DFT results

We ran r²SCAN+rVV10 on SrNi2As2 in I4/mmm (remark: another defect is cheaper) and found that its lowest E_f (antisite pair) is 3.63 eV.

When PuCuAl in P6̄2m is calculated with r2SCAN, the net magnetic moment μ is 0.00 Bohr magnetons per atom.

When a neutral Ni vacancy in NiSeO4 in Cmcm is calculated with r²SCAN+U, the net magnetic moment of the vacancy supercell relative to the pristine supercell is 0.25 μ_B.

We ran r2SCAN on Hf₂Ta₂Rh (107) in I4/mmm and found that its γ_surf is 2.24 J/m^2.

When Sn₃Si in P4̄m2 is calculated with r²SCAN+rVV10, the formation energy from the elements is 0.11 eV/atom.

We ran r2SCAN on Sc6ReO12 in R-3 (remark: the magnetic order is undecided) and found that its maximum on-site magnetic moment is 0.44 μ_B, its saturation magnetisation μ_0M_s is 0.00 T and its ferromagnetic stabilization energy relative to the lowest competing magnetic order is 0.0 meV per magnetic atom.

We ran r2SCAN on ScSi (scandium monosilicide) in Pnma and found that its formation energy from the elements is -0.86 eV/atom.

We ran RPBE on the (110) surface of B2 TiCo in Pm-3m and found that its RPBE adsorption energy of N is -1.76 eV.

When Ti₂ON₂ (113̄) in P1 is calculated with r2SCAN, the γ_surf is 1.22 J/m^2.

We ran r²SCAN+rVV10 on BaTaO₃ in Pm3̄m and found that its atomic volume is 13.6 Å³/atom.

We ran the study of doping limits (r²SCAN, against HSE06's band edges) on ZrSnO₄ in Cmmm and found that its n-type doping limit (E_CBM − E_F) is -0.54 eV and its E_pin(p-type) − E_VBM is 0.88 eV.

We ran HSE06 with spin-orbit coupling on Ba3Sn2O7 in I4/mmm and found that its calculated bandgap is 3.54 eV.

When Zr₄Zn₂O (111) in Fd3̄m is calculated with the study of a molecule's splitting in DFT (r²SCAN, on a path from the gas that only a learned potential relaxed) (remark: on the Zr side of (111)), the r2SCAN H₂(g) dissociative chemisorption barrier is 0 eV.

When orthorhombic MgB₁₂C₂ (101) is calculated with band alignment in G0W0 (on r²SCAN's bands) (remark: about 0.6 eV less on a face of like energy), the ionisation energy of the most stable surface (G₀W₀) is 6.77 eV and the EA (G0W0, most stable surface) is 3.60 eV.

We ran HSE06 on MgIn2Te4 in I-4 and found that its calculated min. direct gap is 2.05 eV, its calculated band-gap energy (incl. SOC) is 1.74 eV, its mass density is 5.02 g/cm³ and its energy relative to competing phases is -13 meV per atom. In experiments on MgIn2Te4 (β-Cu2HgI4 type, I-42m), the density is 5.39 g/cm³.

We ran r2SCAN on TiMo₇ in P4/mmm and found that its formation energy from the elements is -0.09 eV/atom.

We ran r2SCAN on orthorhombic cesium molybdate (013) and found that its γ_surf is 0.23 J/m^2.

We ran r2SCAN on Hf2Zr3N4 in C2/m and found that its formation energy from the elements is -1.75 eV/atom.

We ran G₀W₀@r²SCAN on K₃Ca₂SbO₆ in C2/m and found that its calculated E_g (G0W0) is 5.46 eV.

We ran r2SCAN on a dilute Ag solute in W2C in P-31m and found that its Ag solution energy E_sol is 2.41 eV, its E_sol(Ag) at the solubility limit is 2.41 eV and its Ag impurity relaxation volume Ω_rel is 3.2 Å³.

When FeGa in P6/mmm is calculated with r2SCAN, the bulk elastic modulus is 117 GPa.

When Sr₁₅ZnGe₁₆O₄₈ in Cm is calculated with r²SCANh, the mass density is 6.33 g/cm³ and the energy relative to competing phases is 107 meV per atom.

When ThGa₂ (110) in I4₁/amd is calculated with PBEsol, the work function is 3.86 eV.

We ran r²SCAN+rVV10 on Ga₄SnSb₂Te in I4̄2m and found that its bulk elastic modulus is 51 GPa.

When LuBiO₄ in P2/c is calculated with HSE06, the calculated min. direct gap is 2.07 eV.

We ran r2SCAN on YTa₃C₄ in R3̄m and found that its elastic shear modulus is 202 GPa and its elastic modulus is 486 GPa.

When Mn₁₀Sn₃Ge₃ in P6̄2m is calculated with r2SCAN, the atomic volume is 16.0 Å³/atom.

We ran vdW-DF3-opt2 on ZrTiTe₄ in P2/m and found that its calculated bandgap is 0.00 eV.

When La3BiO6 in Cmcm is calculated with the Bethe-Salpeter equation (on r²SCAN's bands), the BSE-calculated electron–hole binding energy of the lowest-lying spin-singlet exciton is 0.445 eV, the offset above S_1 of the lowest singlet exciton that is not optically dark is 0.000 meV and the ΔE_ST is 372.3 meV.

We ran RPBE on the (111) surface plane of Cu (copper) (slab: large) (remark: relaxed again to a volume 8% larger than its try's) and found that its RPBE adsorption energy of S is -0.91 eV.

We ran LDA on Hf2Zr2O in P4/mmm and found that its formation energy from the elements is -1.26 eV/atom.

When theta-copper dialuminide in I4/mcm is calculated with PBEsol, the bulk elastic modulus is 110 GPa. In experiments on it, the bulk modulus is 117 GPa (powder, equation of state fit).